Calculated properties

[r2SCAN meta-GGA] AlPO4 (space group Pnma): electronic part of the relative permittivity at the r²SCAN level = 2.80 [measured: AlPO4 (P3221): electronic permittivity = 2.35 (along c, optical value quoted from Weber's handbook)]
[r2SCAN meta-GGA] orthorhombic thallium silver mercury telluride TlAgHgTe2 (space group Pnma): electronic part of the relative permittivity at the r²SCAN level = 14.74